First-principles data

CuGaS2 in #123 / LDA / DOS within ~0.2 eV of EF: 0.356 states/eV per atom / mean Fermi velocity ⟨vF⟩: 7.312 10⁵ m/s
SrCaZr2O6 in P4/mmm / GGA-PBEsol / computed band gap Eg: 3.28 eV
β-BiI in #12 / r²SCAN+D3(BJ) / V/N: 40.9 Å^3/atom; vs experiment: volume 39.78 Å³/atom (diffraction)
Hf2N2ClBr, nanosheet / HSE06@PBE (remark: doubtful) / electron affinity χ: 3.74 eV
Co3Pt2Ni3 in #99 / rSCAN / net magnetization: 1.10 μ_B/atom
TaNO in #12, -0.8% (001) biaxial strain / r²SCAN / V/N: 13.4 Å^3/atom; vs experiment: unstrained TaNO (C2/m): volume 13.51 Å³/atom (diffraction)
PdAuSn8 in #21, +2% (001) biaxial strain / PET-OMAD-S (machine-learned potential) / total energy per atom referenced to zero strain: 5.268 meV per atom / average in-plane normal stress (+ tensile, − compressive): 1.691 GPa
SrCaNb2O6 in P4/mmm / GGA-PBE / DOS within ~0.2 eV of EF: 0.236 states/eV per atom
Ta2WN3 in #143 / MS2 / DOS within ~0.4 eV of EF: 0.384 states/eV per atom
LaCoAgSi2 in #119 / GGA-PBEsol / DOS within ~0.2 eV of EF: 0.736 states/eV per atom / spin polarization near the Fermi level: -41.30 % / max. atomic spin moment ms: 0.922 μ_B
GdTl9Se2Te4 in #87 / PBE+U / max. atomic spin moment ms: 6.880 μ_B
WRe in #156, at a pressure of 16 GPa / PET-MAD-S 1.6 (machine-learned potential) / V/N: 14.7 Å^3/atom
Sc2YN3 in #164, -1% (0001) biaxial strain / GGA-PBEsol / out-of-plane strain normal to (0001): 0.481 %
Bi2OSCl2 in #115 / LDA / directionally averaged hole effective mass (harmonic mean): 0.720 m₀
Sn5SeTe4 in #166 / GGA-PBEsol / V/N: 30.1 Å^3/atom
BiSb5Te6 in #156 / PBE+D3(BJ) / V/N: 31.5 Å^3/atom